Calculated properties

VAl$_2$O$_4$ in No. 74 was studied in r2SCAN+U, where its largest atomic moment equals 2.13 μB, its magnetisation equals 0.00 T and its lead of parallel spins over the best other order equals -229 meV per magnetic atom.
Within r2SCAN, Co$_8$Ca$_7$N$_8$ in No. 115 is found to have a largest atomic moment of 1.55 μB, a magnetisation of 0.00 T, a size of the spin polarisation at Fermi level of 0.00 % and a lead of parallel spins over the best other order of -262 meV per magnetic atom.
TaTiSc$_4$C$_5$ in No. 8 was studied in r2SCAN (remark: the magnetic order is undecided), where its largest atomic moment equals 0.06 μB, its magnetisation equals 0.08 T and its size of the spin polarisation at Fermi level equals 40 %.
WFe$_4$MgSr$_8$O$_{20}$ in No. 85 was studied in r2SCAN+U (remark: the magnetic order is undecided), where its largest atomic moment equals 3.68 μB, its magnetisation equals 0.44 T, its size of the spin polarisation at Fermi level equals 100 % and its lead of parallel spins over the best other order equals 0.0 meV per magnetic atom.
TcMo$_2$NbIn$_{17}$O$_{36}$ in No. 1 was studied in r2SCAN (remark: the magnetic order is undecided), where its largest atomic moment equals 1.69 μB, its magnetisation equals 0.05 T and its lead of parallel spins over the best other order equals 0.0 meV per magnetic atom.
Within r2SCAN, Mg$_3$GeN in No. 221 (remark: the magnetic order is undecided) is found to have a largest atomic moment of 0.11 μB, a magnetisation of 0.03 T, a size of the spin polarisation at Fermi level of 22 % and a lead of parallel spins over the best other order of 3 meV per magnetic atom.
Within r2SCAN, MnGe in P213 is found to have a largest atomic moment of 3.19 μB, a magnetisation of 0.00 T, a size of the spin polarisation at Fermi level of 0.00 % and a lead of parallel spins over the best other order of -18.9 meV per magnetic atom. Measurements on it find an ordered moment of 1.81 μB (for Mn, in a model of a helix of constant moment, at 1.8 K, by neutron diffraction, on a powder) and a saturation moment per atom of 1 μB (cubic B20 (FeSi type), ceramic, high-field magnetisation).
Within r2SCAN+rVV10, Ba3Mg4Ag2 in I4/mcm (remark: the magnetic order is undecided) is found to have a largest atomic moment of 0.07 μB, a magnetisation of 0.02 T and a size of the spin polarisation at Fermi level of 4 %.
Within r2SCAN, Os$_3$VTi$_2$ in No. 164 (remark: the magnetic order is undecided) is found to have a largest atomic moment of 0.25 μB, a magnetisation of 0.04 T, a size of the spin polarisation at Fermi level of 40 % and a lead of parallel spins over the best other order of 1 meV per magnetic atom.
MnPd2 in Pnma was studied in r2SCAN, where its largest atomic moment equals 4.16 μB, its magnetisation equals 0.00 T, its size of the spin polarisation at Fermi level equals 0.00 % and its lead of parallel spins over the best other order equals -87 meV per magnetic atom. In the lab, it shows an ordered moment of 4 μB (orthorhombic, powder, for Mn, sample with 32 at% Mn, neutron diffraction).
Pt$_6$Ni$_3$Co$_2$ in No. 139 was studied in PBEsol, where its largest atomic moment equals 1.93 μB, its magnetisation equals 0.65 T, its size of the spin polarisation at Fermi level equals 57 % and its lead of parallel spins over the best other order equals 8 meV per magnetic atom.
pyrochlore V$_2$Lu$_2$O$_7$ was studied in HSE06, where its largest atomic moment equals 0.82 μB, its magnetisation equals 0.19 T and its lead of parallel spins over the best other order equals 5 meV per magnetic atom. Measurements on it find an ordered moment of 0.95 μB (powder, for V, 5 K, SQUID saturation moment per V) and a net moment of 0.176 μB/atom (at 5 K, by magnetisation measurements, on a polycrystal).
GdSnMoI7O24 in P1 was studied in r2SCAN+rVV10 (remark: the magnetic order is undecided), where its largest atomic moment equals 6.84 μB, its magnetisation equals 0.16 T and its lead of parallel spins over the best other order equals 0.0 meV per magnetic atom.
Within r2SCAN, Pd$_{20}$NiMn$_5$I$_2$ in No. 99 (remark: the magnetic order is undecided) is found to have a largest atomic moment of 4.21 μB, a magnetisation of 0.20 T, a size of the spin polarisation at Fermi level of 26 % and a lead of parallel spins over the best other order of -27 meV per magnetic atom.
Within r2SCAN, Co$_4$NbZr$_2$Ge$_2$Si$_2$ in No. 71 is found to have a largest atomic moment of 0.86 μB, a magnetisation of 0.21 T, a size of the spin polarisation at Fermi level of 61 % and a lead of parallel spins over the best other order of 14 meV per magnetic atom.
Within r2SCAN+U, BaCo$_2$(AsO$_4$)$_2$ (barium cobalt arsenate) in No. 148 (remark: the magnetic order is undecided) is found to have a largest atomic moment of 2.62 μB, a magnetisation of 0.41 T and a lead of parallel spins over the best other order of 0.0 meV per magnetic atom. Experimentally, BaCo2(AsO4)2 (R-3) has an ordered moment of 2.5 μB (single crystal, for Co, 1.8 K, VSM).
Within r2SCAN, AgLa$_6$Sb$_5$ in No. 139 (remark: the magnetic order is undecided) is found to have a largest atomic moment of 0.20 μB, a magnetisation of 0.01 T, a size of the spin polarisation at Fermi level of 12 % and a lead of parallel spins over the best other order of 0.0 meV per magnetic atom.
Within r2SCAN+rVV10, Sn$_7$MoMg$_8$Sb$_{16}$ in No. 81 (remark: the magnetic order is undecided) is found to have a largest atomic moment of 1.50 μB, a magnetisation of 0.02 T and a lead of parallel spins over the best other order of 0.0 meV per magnetic atom.
Within r2SCAN, Pt$_2$Co$_5$ in No. 12 is found to have a largest atomic moment of 2.07 μB, a magnetisation of 1.40 T, a size of the spin polarisation at Fermi level of 66 % and a lead of parallel spins over the best other order of 88 meV per magnetic atom.
MnGe$_2$ in No. 140 was studied in r2SCAN, where its largest atomic moment equals 2.69 μB, its magnetisation equals 0.00 T, its size of the spin polarisation at Fermi level equals 0.00 % and its lead of parallel spins over the best other order equals -18 meV per magnetic atom.
Pt$_9$Ni$_3$Co$_2$ in No. 10 was studied in r2SCAN (remark: the magnetic order is undecided), where its largest atomic moment equals 2.24 μB, its magnetisation equals 0.59 T, its size of the spin polarisation at Fermi level equals 39 % and its lead of parallel spins over the best other order equals 0.0 meV per magnetic atom.
VF2 in P-3m1 was studied in r2SCAN+U+rVV10, where its largest atomic moment equals 2.27 μB, its magnetisation equals 0.00 T and its lead of parallel spins over the best other order equals -11 meV per magnetic atom.
Ta$_2$Ni$_{12}$LiCsO$_{18}$ in No. 12 was studied in r2SCAN+U, where its largest atomic moment equals 1.66 μB, its magnetisation equals 0.00 T and its lead of parallel spins over the best other order equals -68 meV per magnetic atom.
Within r2SCAN, Ti5AlBi in I4/mmm is found to have a largest atomic moment of 0.95 μB, a magnetisation of 0.00 T and a size of the spin polarisation at Fermi level of 0.00 %.
NiWO$_4$ (nickel tungsten oxide) in No. 109 was studied in r2SCAN+U (remark: the magnetic order is undecided), where its largest atomic moment equals 1.69 μB, its magnetisation equals 0.36 T and its lead of parallel spins over the best other order equals 0.0 meV per magnetic atom. As measured, NiWO4 (P2/c) has an ordered moment of 2.25 μB (for Ni, by neutron diffraction, on a single crystal).
Within r2SCAN, B2 cobalt monosilicide is found to have a largest atomic moment of 0.97 μB, a magnetisation of 0.51 T, a size of the spin polarisation at Fermi level of 41 % and a lead of parallel spins over the best other order of 61.2 meV per magnetic atom.
Within r2SCAN, U3Cu3Sn4 in I-43d is found to have a largest atomic moment of 2.39 μB, a magnetisation of 0.00 T, a size of the spin polarisation at Fermi level of 0.00 % and a lead of parallel spins over the best other order of -45 meV per magnetic atom.
Within r2SCAN, FeRhPt4 in P2/m is found to have a largest atomic moment of 3.46 μB, a magnetisation of 0.00 T, a size of the spin polarisation at Fermi level of 0.00 % and a lead of parallel spins over the best other order of -40 meV per magnetic atom.
Ni$_3$Mn in No. 194 was studied in r2SCAN, where its largest atomic moment equals 3.57 μB, its magnetisation equals 1.47 T, its size of the spin polarisation at Fermi level equals 56 % and its lead of parallel spins over the best other order equals 71 meV per magnetic atom. Experiment gives Ni3Mn (Pm-3m) an ordered moment of 3.18 μB (for Mn, ordered alloy, average Mn moment). Experiment gives Ni3Mn (Pm-3m) a saturation magnetisation of 1.13 T (aged for maximum atomic ordering, approximate value).
Al$_7$Co$_8$Y$_9$ in No. 6 was studied in r2SCAN, where its largest atomic moment equals 1.39 μB, its magnetisation equals 0.01 T and its size of the spin polarisation at Fermi level equals 9 %.
PaCa$_2$B$_6$C$_6$ in No. 55 was studied in PBEsol (remark: the magnetic order is undecided), where its largest atomic moment equals 0.20 μB, its magnetisation equals 0.03 T, its size of the spin polarisation at Fermi level equals 9 % and its lead of parallel spins over the best other order equals 0.0 meV per magnetic atom.
Mn$_4$Ho$_8$Ba$_5$O$_{21}$ in No. 87 was studied in r2SCAN+U (remark: 4f moments left out), where its largest atomic moment equals 3.96 μB, its magnetisation equals 0.00 T and its lead of parallel spins over the best other order equals -5 meV per magnetic atom.